First-principles data

Calculations on cubic Rb2TeBr6 with r2SCAN+rVV10 yield a calculated Eg of 2.01 eV. Experimentally, Rb2TeBr6 (Fm-3m) has an optical gap of 2.07 eV (powder, UV-visible absorption edge).
Calculations on Zn3P2S8 (P-4n2) (on the r2SCAN structure) with G₀W₀@r2SCAN yield a calculated Eg of 4.13 eV. Experimentally, it has a band gap of 3.12 eV (optical).
With PBE+D3, we obtain for trirutile ZnSb2O6 a calculated Eg of 0.75 eV. When it is measured, the optical gap is 3.38 eV (the weak onset of a forbidden direct transition, at an unstated temperature, from a Tauc plot, on a single crystal).
With RPBE, we obtain for Gd4GaSbS9 (No. 41) a calculated Eg of 1.42 eV. When Gd4GaSbS9 (Aea2) is measured, the band gap is 2.41 eV (orthorhombic).
With HSE06, corrected for spin-orbit coupling, we obtain for SbTeI (No. 12) a calculated Eg of 1.16 eV. In the lab, SbTeI (phase not stated) shows an optical gap of 1.25 eV (along c, E parallel to c).
Calculations on orthoferrite SmFeO3 (using the r2SCAN+U-optimized structure) with HSE06 (remark: 4f levels left out) yield a calculated Eg of 3.61 eV. When SmFeO3 (Pnma) is measured, the optical gap is 2.06 eV.
Calculations on tetragonal TlSe (cell and ions relaxed in r2SCAN+rVV10) with B3LYP yield a calculated Eg of 0.88 eV. As measured, it has a band gap of 0.75 eV (tetragonal).
With PBEsol-1/2, we obtain for AgBiP2Se6 (No. 148) (cell and ions relaxed in r2SCAN+rVV10) a calculated Eg of 2.04 eV. In the lab, it shows a band gap of 1.44 eV (single crystal, optical transmission).